First-principles data

Task: estimate the DFT-PBEsol result for HfPdSe4 (hafnium palladium selenide) [#10] (with the lattice vectors of HfPdTe4).
Answer: density of states within about 0.2 eV of the Fermi energy 0.272 states/eV per atom

In experiments on BiSe (Fm-3m), the volume is 26.87 Å³/atom (diffraction).
Q: What does DFT (LDA) give for rock-salt BiSe?
A: The volume per atom is 27.5 A^3/atom.

Task: estimate the GLLB-SC result for Ge4SSe3 [#6] (uniaxially strained by +1% along [001]).
Answer: effective mass of electrons 0.27 mₑ

Q: What does BLYP give for Pb2SnTiO6 (lead tin titanium oxide) [#25]?
A: The calculated band-gap energy is 1.97 eV.

Task: estimate the DFT-PBEsol result for MgCo6Ge3Si3 [#187] ((0001) biaxial strain, ε = -1.2%).
Answer: calculated band-gap energy 0.00 eV

Task: estimate the DFT-PBEsol result for intermetallic YTaReZn [#216].
Answer: density of states within about 0.2 eV of the Fermi energy 0.726 states/eV per atom and mean magnitude of the group velocity on the Fermi surface 3.303 10⁵ m/s

Q: What does DFT (r2SCAN) give for Cr2WHfN4 (chromium tungsten hafnium nitride) [#156] (with the lattice vectors of Cr2WMoN4) (remark: doubtful)?
A: The density of states within about 0.4 eV of the Fermi energy is 0.481 states/eV per atom.

Task: estimate the DFT-PBEsol result for BaMoS4 (barium molybdenum sulfide) [#88].
Answer: directionally averaged hole effective mass (harmonic mean) 1.070 mₑ

Q: What does DFT-PBEsol give for Mg3ZnSe4 (magnesium zinc selenide) [#187]?
A: The theoretical density is 3.965 g/cc, the mean nearest-neighbor separation is 2.558 Å, the a is 4.431 Å, the cell length c is 11.19 Å and the ⟨d⟩ from the Se site to its 5 NNs is 2.654 Å.

Q: What does WC give for Ca3SnS (calcium tin sulfide) [#221] (remark: doubtful: it includes the strain energy of another functional's geometry)?
A: The ΔE_f is -1.16 eV atom⁻¹.

Task: estimate the DFT (LDA) result for VWCN [#25].
Answer: density of states within about 0.2 eV of the Fermi energy 0.142 states/eV per atom

Task: estimate the DFT-PBE result for Y2CoTiO6 (yttrium cobalt titanium oxide) [#123].
Answer: magnetic moment per atom 0.06 μ_B/atom